Simulation summary

Cd1 Fe2 Ge1 O5 in P2_1/m, No. 11 by PBE+U => formation energy per atom -1.6 eV/atom
BiNbTe4 in Imma, +1% biaxial strain in the (010) plane by PBEsol => cell volume per atom 33 Å³ per atom
C3 Ta2 W1 in Cmcm, No. 63 by PET-OMat-S (machine-learned potential) (remark: without LO-TO splitting) => highest Γ-point phonon frequency 645 cm⁻¹
orthorhombic SiS2, at a pressure of 8 GPa by PBE+D3(BJ) (remark: without LO-TO splitting) => highest Γ-point phonon frequency 643 cm⁻¹; vs lab value: SiS2 (bulk chain structure of edge-sharing tetrahedra, Ibam) at ambient pressure: highest zone-centre phonon 630 cm⁻¹ (Raman)
Cd1 S3 Zn2 in R3, No. 146, biaxial ε_∥ = -1%, (0001) plane by PBE => length of lattice vector a 6.789 Å, c-axis lattice parameter 19.63 Å, ρ_calc 4.315 g/cc, average nearest-neighbor distance 2.382 Å, shortest bond length from Zn to its first coordination sphere 2.328 Å, longest Zn–neighbour distance in the first coordination sphere 2.404 Å
Ag5 O6 Pb2 in P-31m, No. 162, biaxial ε_∥ = -1%, (11-20) plane by PBE => cell volume per atom 16 Å³ per atom; vs lab value: unstrained Ag5 O6 Pb2 (P-31m): volume 15.03 Å³/atom (diffraction)
Co1 O1 in R3m, No. 160 by PBEsol => length of lattice vector a 3.139 Å, c-axis lattice parameter 7.435 Å, ρ_calc 5.883 g/cc, average nearest-neighbor distance 1.858 Å, shortest bond length from Co to its first coordination sphere 1.858 Å, longest Co–neighbour distance in the first coordination sphere 1.916 Å; vs lab value: Co1 O1 (CoO(I), NaCl structure, Fm-3m): density 6.4 g/cm³
SnGeSi6 in Cm, +1.6% biaxial strain in the (010) plane, other dimensions held by PBE0@PBE => calculated E_g 1.4 eV